Within r2SCAN+U, MnFeF4 (C2/m) is found to have an average volume per atom of 12.5 Å^3/atom.

Br2 Cu1 Re3 Te4 (P-1) was studied in r2SCAN+rVV10, where its average volume per atom equals 26.3 Å^3/atom.

Ag1 Cd1 Cs1 P4 (I-4m2) was studied in HSEsol, where its average volume per atom equals 23.4 Å^3/atom.

Within DFT (r2SCAN), Co2 Sn1 Th1 (Fm-3m) is found to have an average volume per atom of 18.5 Å^3/atom.

Ga1 Na1 Te2 (I-42d) was studied in DFT (PBE), where its average volume per atom equals 35.2 Å^3/atom.

Within r2SCAN+rVV10, B1 Eu1 In1 S4 (I-4) is found to have an average volume per atom of 20.8 Å^3/atom.

Within DFT (r2SCAN), In3 Li3 Ni2 O8 (F222) is found to have an average volume per atom of 10.3 Å^3/atom.

half-Heusler MgPdSb (F-43m) was studied in DFT (PBE), where its average volume per atom equals 21.4 Å^3/atom.

Within r2SCAN+U, CsNiF4 (P4/mmm) is found to have an average volume per atom of 15.6 Å^3/atom.

NaLuMgSe3 (R3m) was studied in r2SCAN+rVV10, where its average volume per atom equals 24.8 Å^3/atom.

CsCd2Br5 (P31m) was studied in DFT (r2SCAN), where its average volume per atom equals 37.2 Å^3/atom.

Within DFT (r2SCAN), In2 Ni1 Yb1 (Cmcm) is found to have an average volume per atom of 20.7 Å^3/atom. When it is measured, the volume is 21.08 Å³/atom (diffraction).

Within r2SCAN+rVV10, Ba1 Cr2 Te2 (I4/mmm) is found to have an average volume per atom of 27.5 Å^3/atom.

RbCdAs (P63/mmc) was studied in HSEsol, where its average volume per atom equals 31.3 Å^3/atom.

Within DFT (r2SCAN), Cr2 Eu1 Os4 Si2 (I4/mmm) is found to have an average volume per atom of 15.3 Å^3/atom.

B6 Fe1 Gd2 (Pmma) was studied in DFT (PBE), where its average volume per atom equals 10.6 Å^3/atom.